Calculated properties

Crystal & Space group & Case & Method & Remark & Result & expt. \\
\hline
Pb3HfZr2O9 & P3m1 & +3% biaxial strain in the (0001) plane & GGA-PBEsol & - & lattice constant a 6.027 Å; lattice constant c 7.088 Å; density 8.389 g/cm³; mean distance to the nearest neighbour 2.125 Å; shortest distance from Hf to its first shell of neighbours 2.042 Å; longest distance from Hf to its first shell of neighbours 2.167 Å & - \\
Ba2LaTaO6 & No. 148 & at 8 GPa & GGA-PBE & - & theoretical smallest direct gap 3.946 eV & - \\
Ga7AlN8 & No. 8 & - & HSE06@PBE & - & theoretical band gap 3.2 eV & - \\
ZrNb3Si4 & No. 25 & - & GGA-PBEsol & - & density 6.290 g/cm³; mean distance to the nearest neighbour 2.604 Å; lattice constant a 3.607 Å; lattice constant b 7.585 Å; lattice constant c 4.654 Å; mean distance from the Nb site to its first shell of neighbours 2.837 Å & - \\
HfZrGe2O8 & No. 82 & - & revTPSS & doubtful & hole mass (harmonic mean over directions) 1.394 m_e & - \\
Al2AsSb & No. 115 & - & HSE & - & theoretical smallest direct gap 1.303 eV & - \\
InN & F-43m & - & GGA-PBEsol & without LO-TO splitting & highest zone-center phonon 456 cm⁻¹ & InN (F-43m): highest zone-centre phonon = 457 cm⁻¹ (film, Raman scattering) \\
H3AlO3 & No. 19 & +1% biaxial strain in the (001) plane & MACE-MPA-0 (machine-learned potential) & - & energy relative to the unstrained cell 1.049 meV/atom; mean in-plane stress, positive in tension 2.363 GPa & - \\
WS2 & P63/mmc & +4.5% shear strain between [11-20] and [0001] & HSE06@PBE & - & theoretical smallest direct gap 2.361 eV & unstrained WS2 (P63/mmc): smallest direct gap = 1.98 eV (300 K, A exciton transition energy, exciton binding not added) \\
WReO6 & - & sheet, +1% biaxial strain in its plane & GGA-PBEsol & doubtful & mean distance to the nearest neighbour 1.803 Å; shortest distance from O to its first shell of neighbours 1.677 Å & - \\
TaNbRu2 & No. 123 & +0.8% biaxial strain in the (001) plane & optB88-vdW & - & density of states within about 0.2 eV of the Fermi level 0.939 states/eV per atom; mean Fermi velocity 3.631 10⁵ m/s; mean in-plane stress, positive in tension 2.518 GPa & - \\
gallium nitride & - & on the lattice of AlN & GGA-PBEsol & - & shear modulus (Hill average) 107.0 GPa; Young's modulus (Hill average) 282.9 GPa; elastic constant C11 419.1 GPa; elastic constant C12 206.7 GPa; elastic constant C13 170.9 GPa & unstrained GaN (P63mc): Young's modulus = 295 GPa (nanoindentation); unstrained GaN (hexagonal, P63mc): shear modulus = 121 GPa (Voigt average of measured single-crystal stiffnesses); unstrained GaN (wurtzite, P63mc): C11 = 390 GPa (single crystal, bulk), C12 = 145 GPa (single crystal, bulk), C13 = 106 GPa (single crystal, bulk) \\
In2GaAsSb2 & C2/m & C2 order with 50% unlike pairs & vdW-DF-cx & - & formation energy 0.0 eV per atom & - \\
Li2In3Sn2Pb & No. 47 & +1.5% biaxial strain in the (001) plane, other dimensions held & PET-MAD-S 1.6 (machine-learned potential) & - & energy relative to the unstrained cell 3.083 meV/atom; mean in-plane stress, positive in tension 1.311 GPa & - \\
SnTeO5 & No. 62 & - & GGA-PBE & - & formation energy -0.9 eV per atom & - \\
InAlTe3 & No. 194 & - & r²SCAN & - & theoretical band gap 0.0 eV & - \\